First-principles data

We ran DFT (PBE) on In2ScAlN4 (space group I-42m) and found that its density is 5.257 g/cm³, its mean distance to the nearest neighbour is 2.013 Å, its lattice constant a is 4.876 Å, its lattice constant c is 9.501 Å and its mean distance from the Sc site to its 4 nearest neighbours is 2.117 Å.
In the lab, TiB2 (P6/mmm) shows a density of 4.52 g/cm³ (AlB2 type, X-ray density) and a = 3.028, c = 3.228 Å. We ran r2SCAN meta-GGA on AlB2-type TiB2 (space group P6/mmm) and found that its density is 4.504 g/cm³, its mean distance to the nearest neighbour is 1.958 Å, its lattice constant a is 3.027 Å, its lattice constant c is 3.228 Å and its mean distance from the Ti site to its 12 nearest neighbours is 2.379 Å.
We ran PBE+D3(BJ) on hexagonal S1 Te1 W1 (space group P6_3mc) (P3m1-ordered, unlike-pair fraction 40%) and found that its volume is 20.4 Å³/atom.
We ran DFT (PBEsol) on HgBiS2 (space group P3m1) and found that its density of states within about 0.2 eV of the Fermi level is 0.418 states/eV per atom and its mean Fermi velocity is 4.478 10⁵ m/s.
We ran r2SCAN meta-GGA on trigonal Al5 Nb1 (space group P-3m1) and found that its lowest optical phonon at the zone centre (negative if imaginary) is 26.93 cm⁻¹.
We ran DFT (PBE) on trigonal C2 Hf1 Si1 (space group P3m1) (biaxial ε_∥ = +3%, (0001) plane) and found that its volume is 13.8 Å³/atom.
In the lab, unstrained Ge2 S1 Se1 (alloy, Pnma) shows a smallest direct gap of 1.38 eV (polarised absorption and photoreflectance). When orthorhombic Ge2 S1 Se1 (space group Pmn2_1) (biaxial ε_∥ = +1.6%, (010) plane) is calculated with PBE0@PBE, the computed smallest direct gap is 2.361 eV.
We ran DFT (PBEsol) on BiSb (space group P2/c) and found that its computed band gap is 0.00 eV.
When tetragonal K2 Nb1 O6 Ta1 (space group P4/mmm) (biaxial ε_∥ = +1%, (110) plane) is calculated with PET-MAD-S 1.6 (machine-learned potential), the volume is 13.0 Å³/atom.
We ran DFT (PBE) on tetragonal Cu2 Sc1 (space group I4_1/amd) and found that its density is 6.152 g/cm³, its mean distance to the nearest neighbour is 2.701 Å, its lattice constant a is 3.992 Å, its lattice constant c is 23.32 Å and its mean distance from the Cu site to its 12 nearest neighbours is 2.787 Å.
Measurements on In1 S1 (Pnnm) find a volume of 23.29 Å³/atom (diffraction). We ran DFT (PBE) on tetragonal In1 S1 (space group I4/mcm) and found that its volume is 26.3 Å³/atom.
We ran PET-MAD-S 1.6 (machine-learned potential) on orthorhombic Cs1 Ge2 Li1 (space group Imm2) (remark: doubtful: it relaxed to a cell whose proportions differ from the given one's by over 8%) and found that its volume is 45.9 Å³/atom.
We ran r2SCAN meta-GGA on cubic Mg2 O4 V1 (space group Fd-3m) (nonmagnetic calculation) and found that its energy relative to the ferromagnetic start is 451.0 meV per V atom.
We ran DFT (PBEsol) on CrFeNiCu (space group P4mm) and found that its density is 8.676 g/cm³, its mean distance to the nearest neighbour is 2.430 Å, its lattice constant a is 2.430 Å, its lattice constant c is 7.455 Å and its mean distance from the Cu site to its 14 nearest neighbours is 2.658 Å.
We ran PET-OMat-S (machine-learned potential) on tetragonal In3 Lu1 Mg1 Tl3 (space group P-4m2) (+1% (001) biaxial strain, out-of-plane dimension fixed) and found that its energy relative to the unstrained cell is 1.399 meV/atom and its mean in-plane stress, positive in tension is 0.812 GPa.
When tetragonal O6 Pb2 Ti1 Zr1 (space group P4mm) ([110] axis strained uniaxially by -3%) is calculated with DFT-LDA, the computed band gap is 1.60 eV.
When TiW4 (space group Fmmm) (+1.6% biaxial strain in the (001) plane) is calculated with EAM (force field), the volume is 16.5 Å³/atom.
When monoclinic Co2 Hf1 Pd1 Si4 (space group Pm) (at 8 GPa) is calculated with DFT-LDA, the density of states within about 0.2 eV of the Fermi level is 0.382 states/eV per atom.
We ran LAK on tetragonal In5 N2 Sb3 (space group I-4m2) and found that its volume is 27.5 Å³/atom.
When orthorhombic Cu1 La1 (space group Pnma) is calculated with DFT (PBEsol), the volume is 23.5 Å³/atom.
When trigonal S5 Se1 Zn6 (space group P3m1) is calculated with DFT (PBEsol), the mean electron effective mass is 0.16 m_e.
Measurements on O2 Zr1 (P42/nmc) find a Poisson's ratio of 0.32 (tetragonal, ceramic). Measurements on O2 Zr1 (phase not stated) find a longitudinal speed of sound of 7020 m/s (ceramic, sample density 5.70 g/cm3) and a transverse speed of sound of 3660 m/s (ceramic, sample density 5.70 g/cm3). We ran r2SCAN meta-GGA on tetragonal O2 Zr1 (space group P4_2/nmc) and found that its elastic constant C33 is 311.8 GPa, its elastic constant C44 is 31.23 GPa, its Poisson's ratio (Hill average) is 0.328, its longitudinal speed of sound in a polycrystal is 6.975 km/s, its transverse speed of sound in a polycrystal is 3.526 km/s and its elastic Debye temperature is 524.4 K.
When monoclinic Sc2 Se1 Sn2 Te4 (space group Cm) is calculated with DFT (PBEsol), the density is 5.743 g/cm³, the mean distance to the nearest neighbour is 2.847 Å, the lattice constant a is 13.04 Å, the lattice constant b is 5.958 Å, the lattice constant c is 9.378 Å and the β of the conventional cell is 133.3 °.
In experiments on unstrained YB2 (P6/mmm), the volume is 11.98 Å³/atom (diffraction). We ran PET-MAD-S 1.6 (machine-learned potential) on AlB2-type YB2 ([11-20] axis strained uniaxially by -2%) and found that its volume is 12.1 Å³/atom.